First-principles data

| Crystal | Symmetry | System | Theory | Volume [Å³ per atom] | observed |
|---|---|---|---|---|---|
| As₄GaSc₂Y | No. 47 | under 5 GPa pressure | PBE | 20.5 | - |
| CrWVO6 | P-421m | +1.2% biaxial strain in the (001) plane | PBEsol | 10.4 | - |
| TaNbBi2 | C2 | - | PBEsol | 22.7 | - |
| SnHg2SeTe2 | P3m1 | - | rev-vdW-DF2 | 27.8 | - |
| ZnCr2O4 | I41/amd | - | PBE | 10.5 | ZnCr2O4 (Fd-3m): volume = 10.32 Å³/atom (298 K, diffraction) |
| BP | P63/mmc | -1% uniaxial strain along [1-100] | rev-vdW-DF2 | 15.7 | unstrained BP (F-43m): volume = 11.68 Å³/atom (diffraction) |
| I₂Sr | No. 225 | - | PBE+D3(BJ) | 41.7 | I2Sr (Pbca): volume = 41.18 Å³/atom (diffraction) |
| CoFeHfNi | No. 99 | - | MACE-MPA-0 (machine-learned potential) | 13.8 | - |
| La₂MgS₄ | No. 227 | under 4.5 GPa pressure | PET-OMat-S (machine-learned potential) | 26.3 | - |
| InGaAl2O6 | R3 | +2.4% uniaxial strain along [0001] | SevenNet-l3i5 (machine-learned potential) | 10.2 | - |
| Ir₂NiPtSi₄ | No. 6 | ε_biax = -1.2% in the (100) plane | SevenNet-0 (machine-learned potential) | 13.9 | - |
| MgPtScSi | No. 186 | uniaxially strained by -1.5% along [1-100] | PBEsol | 17.2 | - |